DFT results

| Compound | Space group | Case | observed | Theory | Result |
|---|---|---|---|---|---|
| orthorhombic Ba2SiO4 | Pnma | - | - | r²SCAN | proportion of the positive part of the thermal expansion coefficient α at 300 K cancelled by phonons with Grüneisen parameter γ < 0, from the r2SCAN functional 0.00 %; fully quasi-harmonic mean linear thermal expansivity at T = 300 K computed with r2SCAN 16.1 10⁻⁶/K; abs(mean α_L(300–1000 K) − 5 × 10⁻⁶/K) by r²SCAN 10.46 10⁻⁶/K |
| MgSc2O4 | Fd-3m | - | - | r2SCAN+rVV10 | net spin moment 0.00 μB per atom |
| Sc2BiSe | R-3m | - | - | vdW-DF-cx | theoretical density 6.86 g/cc; E_compound − E_competing phases 39 meV atom⁻¹; electronic DOS g(E_F) 0.53 per eV per atom |
| Ga3Mn5 | No. 65 | - | - | r2SCAN+DMFT at 600 K with a fixed double counting | sensitivity of the electrical resistivity to a factor-of-ten decrease in the assumed scattering rate 0.00 %; paramagnetic PF (DMFT, 600 K) 0.1 μW/(cm K²); κ_e(600 K) from paramagnetic DMFT 7.6 W/(m K) |
| O4SnSr2 | No. 64 | - | - | HSE06 | ε(0) 20.0 |
| Al2MoO6 | No. 136 | - | - | an independent-particle absorption spectrum (r2SCAN, shifted to G0W0's gap) | theoretical offset of the absorption edge above E_g 0.89 eV; birefringence at a wavelength of 589 nm 0.145; index of refraction at 589 nm 2.39 |
| BaOTeZn | No. 156 | - | - | evGW0 from r2SCAN | E_g^dir (evGW₀) 3.46 eV |
| (010)-oriented CuPr2Rh2 surface | No. 15 | - | - | r²SCAN | vacuum work function 3.19 eV |
| CuBe2GaTe4 | I-4 | temperature: 300, bands: hse06, carriers: holes, doping: 19 | - | strained cells' levels (r2SCAN, without spin-orbit coupling) | hole deformation potential Ξ_h 1.5 eV |
| O3SSb3 | No. 148 | - | - | r²SCAN | net spin moment 0.00 μB per atom |
| MnO4Sb | No. 14 | - | - | r²SCAN | theoretical density 6.09 g/cc; E_compound − E_competing phases 20 meV atom⁻¹; cohesive energy per atom 4.62 eV atom⁻¹ |
| GaPr3Te2 | No. 12 | temperature: 300 | - | r2SCAN+rVV10 | Γ_4ph/Γ_total of heat-carrying phonons at 300 K (r2SCAN, BTE) 10.0 %; phonon mean free path at which the normalized cumulative κ_L reaches 0.5 (BTE with r2SCAN, T = 300 K) 44.7 nm |
| BeGe2N4Zn | No. 7 | temperature: 300 | - | Boltzmann equation in r2SCAN | directionally averaged lattice thermal conductivity κ_L at 300 K from the r2SCAN phonon BTE 44.27 W/(m K); lowest directional κ_L at 300 K (r2SCAN, phonon BTE) 41.39 W/(m K); max/min LTC anisotropy at 300 K (DFT-r2SCAN + BTE) 1.12; mean relative spectral width of the phonon modes at 300 K from Boltzmann transport theory at the r²SCAN level 0.38 %; proportion of κ_L due to wave-like phonon tunnelling at 300 K (Boltzmann equation, r2SCAN) 0.34 % |
| Au3GaIn2 | No. 63 | - | - | r²SCAN | volume per atom 20.8 Å³/atom |
| GaNY3 | No. 221 | - | - | Meep, on r2SCAN | wire-grid extinction ratio (ER) at λ = 365 nm 20.3 dB; WGP transmission T (λ = 365 nm) 64 % |
| Cu3S2TaTe2 | No. 35 | - | - | HSE06 | volume per atom 24.5 Å³/atom |
| Ag5Cd5Sr2 | No. 65 | - | - | r²SCAN | lowest principal value of ρ_e-ph at 300 K from the r2SCAN functional 10.24 micro-ohm cm; maximum-to-minimum directional resistivity ratio from the r²SCAN functional 1.75; r2SCAN electron-phonon resistivity at 77 K in the Ziman approximation 2.95 micro-ohm cm; temperature coefficient of the phonon-limited resistivity at 300 K in r2SCAN 0.341 % per K; τ_Drude(300 K) 10.2 fs; r2SCAN plasma frequency 6.00 eV |
| MgNi4Y | No. 216 | - | - | GGA-PBEsol | bulk modulus 139 GPa |
| wurtzite-stannite Cu2Se4SiZn | - | - | - | r2SCANh | volume per atom 21.1 Å³/atom |
| LiCuIn2Se4 | I-4 | - | - | derived from AMSET without the carriers' screening of phonons (r2SCAN's bands fitted to HSE06's, with spin-orbit coupling), and from the phonons' Boltzmann equation (r2SCAN) | peak n-type ZT at 900 K with the lattice thermal conductivity scaled from 300 K 0.298 |
| B6CaO18SnSr6 | No. 148 | - | - | r²SCAN | net spin moment 0.00 μB per atom |
| La2SiO5 | P21/c | - | - | r²SCAN | LTC in the direction of easiest heat flow at 300 K from the phonon Boltzmann equation at the r2SCAN level 3.63 W/(m K) |
| monoclinic MoO6Y2 | - | - | volume = 12.70 Å³/atom (diffraction) | r2SCAN+U | volume per atom 12.7 Å³/atom |
| IrTc | No. 187 | - | - | the Boltzmann equation for a metal (r2SCAN, scaled by Ziman's formula, with PBEsol's spin-orbit correction) | phonon contribution to the resistivity at 77 K from Ziman's formula with the r2SCAN functional and any spin-orbit coupling (SOC) correction 1.09 micro-ohm cm |